First-principles data

[GGA-PBEsol] α-Ga4GeO8 in C2/m, +2% biaxial strain in the (010) plane: strain energy per atom = 7.486 meV per atom, mean in-plane stress (negative in compression) = 5.629 GPa
[GGA-PBE] ordered Sc0.25Al0.25In0.5N in #10, -2% biaxial strain in the (001) plane (remark: without LO-TO splitting): highest-frequency Γ mode without LO–TO splitting = 642 cm-1
[GGA-PBE] Sr2ZrRuO6 in I4/m, +0.8% uniaxial strain along [001]: total magnetic moment per atom = 0.2 Bohr magnetons per atom
[GGA-PBEsol] AuMg in #221, on the lattice of LiAu: calculated band gap = 0.0 eV
[r²SCAN] ordered Sr0.5Ba0.5HfO3 in #65, on the lattice of SrBaTi2O6: electron effective mass m* = 0.44 m_e
[GGA-PBEsol] CaY2Se4 in #227: volume = 30 Å³/atom
[LDA+U] CrAgSSe in #160, +1.5% uniaxial strain along [0001], other dimensions held: calculated band gap = 0.3 eV
[GGA-PBEsol] ordered Mg0.2Zn0.8O in #160, +1% biaxial strain in the (10-10) plane: unit-cell edge length c = 39.79 Å, D_calc = 5.082 g/cm^3, mean nearest-neighbour distance = 1.978 Å, shortest Zn nearest-neighbour distance = 1.979 Å, longest center-to-vertex distance in the Zn coordination polyhedron = 1.988 Å, out-of-plane strain normal to (10-10) = -1.103 %
[GGA-PBEsol] ScAuO3 in #15: volume = 13 Å³/atom
[optB86b-vdW] IrPtRu3Si5 in #99 (remark: doubtful: it includes the strain energy of another functional's geometry): E_f = -0.4 eV/atom
[GGA-PBE] ordered WGe0.2Si1.8 in #42, -3% biaxial strain in the (001) plane, other dimensions held: D(E) averaged from about 0.4 eV below to about 0.4 eV above EF = 0.147 states/eV per atom, strain energy per atom = 44.67 meV per atom, mean in-plane stress (negative in compression) = -18.22 GPa
[AM05] ordered PbSe0.5Te0.5 in #160: calculated direct band gap = 1.268 eV; vs measured: PbSe0.5Te0.5 (alloy, Fm-3m): band gap = 0.3 eV (300 K, optical gap)